Calculated properties

Formula, Space group, Case, Theory, Remark, Result, experiment
hexagonal CuMg4As3, P-6m2, at 6 GPa, DFT-PBEsol, -, lattice constant a 4.488 Å; lattice constant c 8.399 Å; density 4.370 g/cm³; mean distance to the nearest neighbour 2.613 Å; shortest distance from As to its first shell of neighbours 2.515 Å; longest distance from As to its first shell of neighbours 2.592 Å, -
tetragonal Ca2ZnN2, I4/mmm, +2.4% biaxial strain in the (001) plane, LDA (VWN), -, calculated band gap 0.8 eV, "unstrained Ca2ZnN2 (crystalline Ca2ZnN2, I4/mmm): band gap 1.6 eV (powder)"
Bi2Te3 (bismuth(III) telluride), -, atomically thin sheet, DFT (LDA), -, ionization energy 5.6 eV, -
trigonal B3NP2, P3m1, -, GFN1-xTB (tight binding), -, hole mass (harmonic mean over directions) 0.368 m_e, -
tetragonal Pb2HfTiO6, P4mm, -, DFT-r2SCAN, doubtful: it includes the strain energy of another functional's geometry, energy of formation -2.6 eV/atom, -
tetragonal strontium dicarbide, I4/mmm, -1.5% uniaxial strain along [110], DFT-r2SCAN, -, "energy relative to the unstrained cell 1.365 meV/atom; uniaxial stress, positive in tension -1.572 GPa", -
orthorhombic TaNiSi2, Pmm2, -, PET-OMat-S (machine-learned potential), -, lowest optical phonon at the zone centre (negative if imaginary) 45.39 cm⁻¹, -
In2GaS3, -, atomically thin sheet, DFT-PBE, -, calculated band gap 1.8 eV, -
orthorhombic W2Si3Ge, Amm2, +2.4% biaxial strain in the (001) plane, rSCAN, -, density of states within about 0.2 eV of the Fermi level 0.095 states/eV per atom, -
trigonal BiSbTe2, P3m1, -1.2% uniaxial strain along [1-100], MACE-MPA-0+D3(BJ) (machine-learned potential), -, volume 33 Å³/atom, -
orthorhombic Sn2SiGe3, Imm2, +1% biaxial strain in the (001) plane, GFN1-xTB (tight binding), -, volume 27 Å³/atom, -
orthorhombic Hf3SiO8, Immm, -1.5% biaxial strain in the (100) plane, DFT-PBEsol, -, volume 11 Å³/atom, -
rhombohedral NaLiBi2O6, R3, on the lattice of NaLiNb2O6, HSE06@PBE, -, calculated smallest direct gap 1.976 eV, -
orthorhombic Sn2GeSiO8, Cmm2, -1.5% biaxial strain in the (010) plane, DFT-PBEsol, -, volume 10 Å³/atom, -
trigonal Hf2CrN3, P-3m1, "+4.5% biaxial strain in the (0001) plane, other dimensions held", DFT-PBE, doubtful, spin polarisation near the Fermi level 13.64 %, -
rhombohedral InAlO3, R32, on the lattice of InGaO3, DFT-PBEsol, doubtful, hole mass (harmonic mean over directions) 1.892 m_e, -
beta-trisilicon tetranitride, P6_3/m, +1% biaxial strain in the (11-20) plane, GFN1-xTB (tight binding), -, volume 11 Å³/atom, "unstrained Si3N4 (P63/m): volume 10.40 Å³/atom (295 K, diffraction)"
rhombohedral Co3PO7, R3m, on the lattice of Fe3PO7, DFT-PBE, doubtful, density of states within about 0.4 eV of the Fermi level 0.865 states/eV per atom; spin polarisation near the Fermi level -29.36 %; largest spin moment on one atom 2.637 μB, -
tetragonal Ti5B2Si, I4/mcm, -, DFT (LDA), -, density of states within about 0.4 eV of the Fermi level 1.279 states/eV per atom, -
orthorhombic CsTlVF6, Imma, -, PBE+U, -, largest spin moment on one atom 1.040 μB, -
InS, P63/mmc, on the lattice of InSe, SevenNet-0+D3(BJ) (machine-learned potential), without LO-TO splitting, top optical phonon 278 cm-1, "unstrained InS (Pnnm): highest zone-centre phonon 317.6 cm⁻¹ (single crystal, 300 K, Raman scattering)"
RuRhBr6, P-31m, -, PBE+D3(BJ), doubtful, density of states within about 0.2 eV of the Fermi level 0.475 states/eV per atom; spin polarisation near the Fermi level -84.43 %, -
hexagonal W3VS8, P-6m2, -, PBE+D3(BJ), -, lattice constant a 3.152 Å; lattice constant c 23.96 Å; density 6.920 g/cm³; mean distance to the nearest neighbour 2.392 Å, -
rhombohedral Ga2CS, R3m, -, r²SCAN+D3(BJ), -, calculated smallest direct gap 1.654 eV, -
hexagonal MoN (molybdenum mononitride), P6_3mc, started as wurtzite, DFT-PBEsol, -, calculated band gap 0.0 eV, "MoN (B1, Fm-3m): band gap 0 eV (a metal, no gap)"
half-Heusler MgCuSb, F-43m, -1.5% biaxial strain in the (001) plane, PET-MAD-S 1.6 (machine-learned potential), without LO-TO splitting, top optical phonon 227 cm-1, -
rhombohedral GeBi2Se2Te2, R3m, -, DFT (LDA), -, energy of formation -0.2 eV/atom, -
SrFe2ZrO6, R32, -, rigid-ion Morse (force field), without LO-TO splitting, top optical phonon 848 cm-1, -
rhombohedral GeGa2Te4, R-3m, +3% uniaxial strain along [0001], rev-vdW-DF2, -, mean transverse strain -0.512 %, -
rhombohedral LaYAl2O6, R32, "-3% uniaxial strain along [0001], other dimensions held", DFT-PBE, -, mean distance to the nearest neighbour 1.988 Å; shortest distance from La to its first shell of neighbours 2.404 Å; longest distance from La to its first shell of neighbours 2.404 Å, -
orthorhombic CdHgBe3Se5, Imm2, -1.2% uniaxial strain along [100], MACE-MPA-0+D3(BJ) (machine-learned potential), -, "energy relative to the unstrained cell 0.773 meV/atom; uniaxial stress, positive in tension -0.997 GPa", -
Sb4S3Te3, C2/m, +0.75% biaxial strain in the (100) plane, PBE+D3(BJ), -, lattice constant a 20.00 Å; lattice constant b 4.103 Å; lattice constant c 6.957 Å; density 5.640 g/cm³; mean distance to the nearest neighbour 2.776 Å; shortest distance from Sb to its first shell of neighbours 2.603 Å, -